First-principles data

DFT (r2SCAN) run on barium gallium neptunium oxide Ba₂GaNpO₆ in Fm3̄m, cubic finished: volume per atom = 14.3 A^3/atom
r2SCAN+rVV10 run on gold indium telluride AuIn₂Te in R3̄m, rhombohedral finished: imaginary dielectric function ε2 (interband only) at 3 eV = 11, imaginary dielectric function ε2 (interband only) at 5 eV = 4.4
r2SCAN+rVV10 run on C₂₆H₃₀N₄S₄ in P1̄, triclinic finished: occupation n_3p per S atom = 3.8, centroid of the occupied S 3p PDOS (E_VBM = 0) = -3.81 eV
r2SCAN shifted to the HSE06 gap run on Ba2 Cu2 La2 O11 Ti2 in P4/mmm, tetragonal finished: static index of refraction (electronic only) = 2.25, ε_inf = 5.07, real refractive index (589 nm) = 2.37, birefringence in the long-wavelength limit = 0.202, birefringence Δn at 589 nm = 0.307, Abbe coefficient = 11
r2SCAN + spin-orbit coupling run on barium rhodium tantalum oxide Ba₂RhTaO₆ in Fm3̄m, cubic finished: magnitude of the valence-band spin splitting = 0.00 meV, valence-band spin-splitting strength αv = 0.00 eV Å, spin splitting ΔCB = 0.00 meV, conduction-band spin-splitting coefficient α = 0.00 eV Å
DFT (r2SCAN) run on manganese phosphide Mn₂P in Pnma, orthorhombic finished: calculated band gap = 0.00 eV; vs experimental value: Mn2P (P-62m): band gap 0 eV (a metal, no gap)
DFT (r2SCAN) run on NbAu4 in I4/mmm finished: spectral width of the hyperbolic regime = 0.00 eV, average interband contribution to Im(ε) in the 800–2500 nm range = 38
r2SCAN+rVV10 run on C₁₀H₈Ag₃ClN₂O₄S₂ in C2/c, monoclinic finished: volume per atom = 11.8 A^3/atom